LaScO3 (lanthanum scandate) (P-6m2) | r²SCAN | atomic volume 18.7 Å³/atom [observed: LaScO3 (Pnma): volume 13.31 Å³/atom (diffraction)]
intermetallic Ti2TaMo6 (C2/m) | PET-MAD-S 1.6 (machine-learned potential) | atomic volume 16.0 Å³/atom